CHA-type SiO2 with 2 CF2 bridges was studied in r2SCAN-D4, where its binding of H2O equals 47.4 kJ/mol and its density equals 1.64 g/cm³. Within PBE, CeRh (space group Pm-3m) is found to have a volume of 21 Å³/atom. CsBrF (space group I4/mmm) was studied in DD-r2SCANH with spin-orbit coupling, where its theoretical band gap equals 5.6 eV. ordered Sr0.2Ca0.8O (space group C2/m) was studied in r2SCAN, where its density equals 3.77 g/cm³, its energy above competing phases equals 20 meV/atom and its cohesive energy equals 5.58 eV/atom. Within r2SCAN, double perovskite Ba2MgTeO6 is found to have a density of 6.44 g/cm³ and a cohesive energy of 5.03 eV/atom. Within r2SCAN+rVV10, 1T-tantalum diselenide is found to have a volume of 22 Å³/atom. Experiment gives TaSe2 (P63/mmc) a volume of 21.67 Å³/atom (diffraction). Pd2Ag4Au3 (space group C2/m) was studied in r2SCAN+rVV10, where its magnetic moment equals 0.0 μB/atom. MoS2 with 5% WS2, doped with 10^16.8 cm⁻³ Ta, grown at 800 °C with anion share 0.85 and 10^−4 bar of hydrogen, annealed at 675 °C was studied in r2SCAN (remark: hydrogen from H2 or its compound with the anion, whichever gives it the lower chemical potential), where its log10 of the holes per cm³ equals 16.69, its log10 of the solubility per cm³ equals 20.67 and its supersaturation equals -1.41 eV. CoRhO3 (space group R-3) was studied in r2SCAN, where its magnetic moment equals 0.0 μB/atom. Within r2SCAN, BaRhGe (space group Pnma) is found to have a density of 6.32 g/cm³, a cohesive energy of 4.49 eV/atom and a states at Fermi level of 0.25 per eV per atom. BaCa2N2 (space group P-3m1) was studied in r2SCAN, where its theoretical least direct gap equals 1.39 eV. NV⁻ in 3C-SiC (back-site Sn, [¹³C] = 2.48%, [²⁹Si] = 1.8%) was studied in r2SCAN hyperfine tensors, where its nuclear memories per centre equals 0.535.